Crystal; Space group; System; Functional; Remark; Result; experimental value
Ir₈La₂Ca₂As₅P₃; Imm2, no. 44; -; PET-OMat-S (machine-learned potential); -; formation energy -0.71 eV per atom; -
Al₁₁MnLa; P1̄, no. 2; Hg_{Al} center (next to 10 Al), substituted fraction x = 1/22; HSE03; -; density of states within about 0.4 eV of the Fermi level 0.385 states/eV per atom; -
In₄AlGaP₃Sb₃; Pmm2, no. 25; -; r²SCAN; -; "shear modulus (Hill average) 31.76 GPa; Young's modulus (Hill average) 80.60 GPa; energy of mixing from GaAl5P3Sb3 and GaIn5P3Sb3 in the Pmm2 structure -3.293 meV/atom; Poisson's ratio (Hill average) 0.269; Vickers hardness (empirical estimate) 4.796 GPa; longitudinal speed of sound in a polycrystal 4.481 km/s"; -
Sc5Ge3; Fmmm; Zr substituting for Sc (14-fold site), 1 in 20; r²SCAN; -; "lattice constant a 10.21 Å; lattice constant b 10.20 Å; lattice constant c 12.43 Å; mean distance from the doped site to its 14 nearest neighbours 3.091 Å; change in volume per atom 0.011 %"; -
Mo₂WTaN₄; C2, no. 5; V_{N}⁰ center (next to 3 Mo, 2 Ta and 1 W), 24-atom supercell, elemental reference states; PET-OMat-S (machine-learned potential); -; formation energy 1.53 eV; -
YSc2InN4; C2/m; neutral N vacancy (next to 1 In, 3 Sc and 2 Y), 32-atom cell, from the pure elements; HSE06; doubtful: it includes the strain energy of another functional's geometry; formation energy 3.15 eV; -
Al₄Pt₄Mo₂Nb; Cm, no. 8; V_{Mo}⁰ center (next to 6 Al and 6 Pt), 33-atom supercell, elemental reference states; LDA; doubtful: it includes the strain energy of another functional's geometry; formation energy 0.72 eV; -
m-hafnium oxide; -; -; r2SCANh; -; "calculated widest gap near the Fermi level 5.495 eV; calculated gap between filled and empty levels 5.495 eV"; band gap 5.9 eV
CrV₅; P6₃/mmc, no. 194; -; r2SCAN+rVV10; -; calculated band gap 0.00 eV; -
ZnPb₃SSe₃; Amm2, no. 38; -; LDA; -; formation energy -0.51 eV per atom; -
InCo₂Y; Pmma, no. 51; Al_{In} center, substituted fraction x = 1/8; r2SCAN+rVV10; -; "density of states within about 0.4 eV of the Fermi level 0.699 states/eV per atom; spin polarisation near the Fermi level -33.49 %; net spin moment of the cell 25.98 μB; largest spin moment on one atom 1.901 μB"; -
RhHgF₆; R3̄, no. 148; Hgᵢ⁰ center, 32-atom simulation cell; r²SCAN; -; "net spin moment of the cell 2 μB; largest spin moment on one atom 0.374 μB"; -
boron monoselenide; R3̄m, no. 166; 2D sheet, 4-layer; LDA; -; electron affinity 3.26 eV; -
PtCaGe(100) slab; Imm2, no. 44; 8.6 Å thin film; SCAN+rVV10; -; density of states within about 0.2 eV of the Fermi level 0.400 states/eV per atom; -
InSiTe₃; P3̄1m, no. 162; Sr_{In} center, substituted fraction x = 1/6; SCAN+rVV10; doubtful: it includes the strain energy of another functional's geometry; substitution energy -1.86 eV; -
stannite-type ZnCu₂SiTe₄; -; vanadium substitutional on silicon, substituted fraction x = 1/4; DD-RSH-CAM; doubtful: the moment doesn't fit the electron count, so bands are partly filled on this k-mesh; "calculated widest gap near the Fermi level 0.940 eV; calculated gap between filled and empty levels 0.000 eV; net spin moment of the cell 1.5 μB; largest spin moment on one atom 2.113 μB"; undoped ZnCu2SiTe4 (stannite, I-42m): band gap 1.47 eV (300 K, direct)